formula & symmetry & functional & result \\
\hline
NiCeAs & P-6m2 & the Hubbard-I limit (on PBEsol, with multiplets scaled to measurement) & valence of the f ion in the Hubbard-I limit 3; Hubbard-I excitation energy for fⁿ → fⁿ⁺¹ + valence-band hole 4.1 eV \\
HoCsS2 & P6_3/mmc & the Hubbard-I limit (on PBEsol, with multiplets scaled to measurement) & valence of the f ion in the Hubbard-I limit 3; Hubbard-I excitation energy for fⁿ → fⁿ⁺¹ + valence-band hole 4.2 eV \\
LiGdBi & Pnma & the Hubbard-I limit (on PBEsol, with multiplets scaled to measurement) & valence of the f ion in the Hubbard-I limit 3; Hubbard-I excitation energy for fⁿ → fⁿ⁺¹ + valence-band hole 3.6 eV \\
Eu2CoRhN2 & Pmmm & the Hubbard-I limit (on PBEsol, with multiplets scaled to measurement) & valence of the f ion in the Hubbard-I limit 3; Hubbard-I excitation energy for fⁿ → fⁿ⁺¹ + valence-band hole 0.3 eV \\
PtCe2Si3 & P6/mmm & the Hubbard-I limit (on PBEsol, with multiplets scaled to measurement) & valence of the f ion in the Hubbard-I limit 3; Hubbard-I excitation energy for fⁿ → fⁿ⁺¹ + valence-band hole 4.0 eV \\
Al2Be3EuO7 & R3m & the Hubbard-I limit (on PBEsol, with multiplets scaled to measurement) & valence of the f ion in the Hubbard-I limit 2 \\
ZrSmF7 & P2_1 & the Hubbard-I limit (on PBEsol, with multiplets scaled to measurement) & valence of the f ion in the Hubbard-I limit 3; Hubbard-I excitation energy for fⁿ → fⁿ⁺¹ + valence-band hole 6.3 eV \\
Ce2Ir5B2 & R-3m & the Hubbard-I limit (on PBEsol, with multiplets scaled to measurement) & valence of the f ion in the Hubbard-I limit 3; Hubbard-I excitation energy for fⁿ → fⁿ⁺¹ + valence-band hole 3.8 eV \\
IrNi3Eu2 & P6_3/mmc & the Hubbard-I limit (on PBEsol, with multiplets scaled to measurement) & valence of the f ion in the Hubbard-I limit 3; Hubbard-I excitation energy for fⁿ → fⁿ⁺¹ + valence-band hole 0.2 eV \\
CaEu2H6 & P-6 & the Hubbard-I limit (on PBEsol, with multiplets scaled to measurement) & valence of the f ion in the Hubbard-I limit 2 \\
matlockite-type PrOCl & - & the Hubbard-I limit (on PBEsol, with multiplets scaled to measurement) & valence of the f ion in the Hubbard-I limit 3; Hubbard-I excitation energy for fⁿ → fⁿ⁺¹ + valence-band hole 5.6 eV \\
Ni2CeGe2 & I4/mmm & the Hubbard-I limit (on PBEsol, with multiplets scaled to measurement) & valence of the f ion in the Hubbard-I limit 3; Hubbard-I excitation energy for fⁿ → fⁿ⁺¹ + valence-band hole 4.3 eV \\
Pb6NdLi & Fm-3m & the Hubbard-I limit (on PBEsol, with multiplets scaled to measurement) & valence of the f ion in the Hubbard-I limit 3; Hubbard-I excitation energy for fⁿ → fⁿ⁺¹ + valence-band hole 1.5 eV \\